According to r2SCAN+D3(BJ), Hg substituting for In in YInO3 (Pnma) (1 in 8) has a substitution energy of 5.15 eV.
According to r2SCAN, VMnCoSi (F4̄3m) (remark: doubtful) has a total magnetic moment per atom of 0.25 μB per atom.
At the r2SCAN level, EuAuZn₂Ge (Fmm2) shows a density of states N(E) averaged over approximately E_F ± 0.4 eV of 1.363 states/eV per atom, a spin polarization around the Fermi energy of 78.46 %, a Voigt–Reuss–Hill shear modulus of 36.20 GPa, a Young's modulus (Voigt–Reuss–Hill average) of 94.29 GPa, a largest single-site spin moment (m_max) of 6.824 Bohr magnetons and a Poisson's ratio (Hill) of 0.302.
At the HISS level, the (110) face of Nb₅Pd₄Au (P4/mmm) (7.9-Å-thick slab) (remark: doubtful: it includes the strain energy of another functional's geometry) shows a surface formation energy of 2.27 J/m^2.
According to r2SCANh, In₃Ga₂Sb₅ (Cm) has a calculated widest gap in the density of states around E_F of 0.437 eV and a calculated HOMO-LUMO gap of 0.437 eV.
According to HSE06, the (100) surface of Sc6GeTe5 (C2/m) (10.0 Å film) has a work function Φ of 3.37 eV.
According to PBEsol, the Na_{In} defect in 3R-CuInO₂ (substitution level 1/7) has a calculated widest gap in the density of states around E_F of 1.067 eV and a calculated HOMO-LUMO gap of 0.000 eV.
According to r2SCAN, CsBr₂ (C2/m) has a formation energy from the elements of -1.52 eV per atom.
At the PET-OMat-S (machine-learned potential) level, LaRh₂B₂N (I4/mmm) shows a wavenumber of the lowest-lying optical phonon at the Brillouin zone centre (negative if imaginary) of 115.7 cm-1.
According to r2SCAN+D3(BJ), a neutral S vacancy in KVS2O8 (R-3) (36-atom cell, from the pure elements) (remark: doubtful) has a ΔE_f of 6.36 eV.
According to r2SCAN+SOC, the (100) face of PtSi (I4/mcm) (8.2-Å-thick slab) has a work function Φ of 4.62 eV. Measurements on PtSi (Pnma) find a work function of 4.97 eV.
At the HISS+SOC level, the (110) surface of TiPd2In (Fm-3m) (6.7 Å film) shows a density of states N(E) averaged over approximately E_F ± 0.2 eV of 0.421 states/eV per atom.
At the r2SCAN+rVV10 level, Ti₆Co₂NiPd₃ (Cmmm) shows a formation energy from the elements of -0.41 eV per atom.
According to PBEsol, B substituting for N (next to 6 Ta) in Ta2NbCN2 (P3m1) (1 in 8) has a substitution energy of 3.57 eV.
At the PBEsol level, Pb5HgTe6 (C2/m) shows a formation energy from the elements of -0.29 eV per atom.
At the PBEsol level, the Oᵢ⁰ defect in rhombohedral perovskite KNbO₃ (35-site supercell) shows a calculated widest gap in the density of states around E_F of 1.775 eV and a calculated HOMO-LUMO gap of 1.775 eV.
At the r2SCAN+D3(BJ) level, Sn₅S₆Se₄ (C2/m) (remark: doubtful: the k-points may have missed a band edge, or a crossing of bands) shows an effective mass of electrons of 0.39 m₀.
According to r2SCAN, Ti₂Ga₅ (P4/mbm) has a density of states N(E) averaged over approximately E_F ± 0.4 eV of 0.511 states/eV per atom.
At the HSE06 level, HfPt₄In (P2₁/m) shows a density of states N(E) averaged over approximately E_F ± 0.4 eV of 0.243 states/eV per atom.
At the SevenNet-0 (machine-learned potential) level, La₂Cr₂CSi₂ (I4/mmm) shows a formation energy from the elements of -0.47 eV per atom.
At the HSE06+D3 level, 16H polytype of CdI₂ (P6₃mc) shows a cell length a of 4.275 Å, a c-axis length of 56.44 Å, a density ρ of 5.445 g/cc, a mean distance to the closest neighbouring atom of 3.001 Å and an avg. interlayer spacing of 7.055 Å. Experimentally, it has a = 4.24, c = 54.68 Å (diffraction). Experimentally, CdI2 (α) has a density of 5.67 g/cm³.
According to BEEF-vdW, the (010) surface of Cu2CdGeSSe3 (Cm) (16.0 Å film) has an E_vac − E_VBM of 5.51 eV.
According to PBEsol+DMFT, Rh₂Ni (P3̄m1) has a largest paramagnetic-state d-shell local moment at long times of 0.323 Bohr magnetons, a largest instantaneous d-shell moment m_inst of 1.307 Bohr magnetons and a quasiparticle mass enhancement of 1.631.
According to PBEsol, WAu9Sn2 (P1) (middle pair) has a density of states N(E) averaged over approximately E_F ± 0.4 eV of 0.487 states/eV per atom.
According to PBEsol, CaNbBi₂O₈ (Cmmm) has a density of states N(E) averaged over approximately E_F ± 0.4 eV of 0.164 states/eV per atom, a Voigt–Reuss–Hill shear modulus of 63.64 GPa, a Young's modulus (Voigt–Reuss–Hill average) of 165.7 GPa, a Poisson's ratio (Hill) of 0.302, an isotropic aggregate V_P of 5.740 km/s and a shear sound speed (polycrystalline) of 3.059 km/s.
According to PET-MAD-S 1.6 (machine-learned potential), La₄SnPbGe₄ (P4/m) has a bulk modulus B_0 of 55 GPa.
According to HSEsol, Sc₄P₃Se (Pm3̄m) has a calculated energy gap of 0.00 eV.
According to r2SCAN+SOC, the V_{Al}⁰ defect (next to 8 Al and 4 Cu) in TaCuAl₆ (P4/mmm) (32-site supercell) has a density of states N(E) averaged over approximately E_F ± 0.4 eV of 0.459 states/eV per atom.
According to RS-DDH, the S_{Cl} defect (site 2 of 2) in Rb₄AuICl₂ (P2/m) (substitution level 1/8) has a calculated HOMO-LUMO gap of 2.830 eV, a cell spin magnetic moment of 1 Bohr magnetons and a largest single-site spin moment (m_max) of 0.890 Bohr magnetons.
At the r2SCAN+D3(BJ) level, an atomically thin sheet of TcCl₃ (C2/m) (thickness 1 layer) shows a work function Φ of 5.62 eV.
At the r2SCAN level, the Ptᵢ⁰ defect in CuPtF₆ (P3̄1c) (48-site supercell) (remark: doubtful) shows a spin polarization around the Fermi energy of -99.80 % and a cell spin magnetic moment of 6 Bohr magnetons.
According to HSE06, a (110)-oriented slab of YScIrZn (thickness of about 10 Å, with substitution of the outermost Sc by Zr) has a density of states N(E) averaged over approximately E_F ± 0.2 eV of 0.582 states/eV per atom.